r2SCAN meta-GGA predicts that AlGe$_2$Sb (I-42d) has a hole effective mass (harmonic mean over directions) of 0.089 m_e.
GGA-PBEsol gives the La-Ta-Nb-Au compound LaTaNbAu$_2$ (I-4m2) (remark: doubtful: the cell is unstable against strain in DFT) an elastic modulus C$_{11}$ of 119.2 GPa, an elastic modulus C$_{12}$ of 148.3 GPa, an elastic modulus C$_{13}$ of 112.2 GPa, an elastic modulus C$_{33}$ of 182.4 GPa and an elastic modulus C$_{44}$ of 43.13 GPa.
LAK gives Ti3Mo2 (R-3m) an average DOS within approximately ±0.2 eV of the Fermi level of 1.103 states/eV per atom.
HISS+SOC gives Al$_4$As$_2$PSb (I-4) a CBM effective mass of 0.28 m_e.
AM05 predicts that Ba$_2$SbNbO$_6$ (C2/m) (remark: doubtful) has an average ε$_∞$ of 6.898 and a n$_∞$ (orientational average) of 2.626.
rigid-ion Morse (force field) predicts that Gd$_2$Si$_2$O$_7$ (C2/m) (+0.75% (100) biaxial strain) has a mean atomic volume of 13.7 A^3/atom. In experiments on unstrained Gd2Si2O7 (P-1), the volume is 12.29 Å³/atom (diffraction).
GGA-PBEsol predicts that Be2SSe (I-42d) (remark: doubtful) has a CBM effective mass of 0.35 m_e.
r2SCAN meta-GGA predicts that hexagonal perovskite Ba$_5$Ta$_4$O$_{15}$ (+3% (0001) biaxial strain) has a strain-induced change in total energy of 21.41 meV per atom and an average in-plane stress (tensile positive) of 7.594 GPa.
r2SCAN meta-GGA predicts that the sodium lithium zirconium selenide NaLiZrSe$_3$ (C2/m) (+0.8% (001) biaxial strain) has a strain-induced change in total energy of 0.854 meV per atom and an average in-plane stress (tensile positive) of 0.753 GPa.
r2SCAN meta-GGA gives Rb$_3$BAs$_2$ (C2/c) ([001], [010] shear strain component = +3.6%) (remark: without LO-TO splitting) a highest-frequency Γ mode without LO–TO splitting of 992 cm-1.
GGA-PBEsol gives the magnesium beryllium zinc selenide MgBe$_2$ZnSe$_4$ (P-42m) an elastic modulus C$_{13}$ of 52.01 GPa, an elastic modulus C$_{33}$ of 103.1 GPa, an elastic modulus C$_{44}$ of 38.10 GPa, a VRH Poisson's ratio of 0.298, a longitudinal wave speed c$_L$ in a polycrystal of 4.974 km/s and an isotropic aggregate V$_S$ of 2.669 km/s.
r2SCAN+rVV10 gives the calcium gold germanide CaAu$_2$Ge$_2$ (I4/mmm) a calculated VBM–CBM gap of 0.00 eV.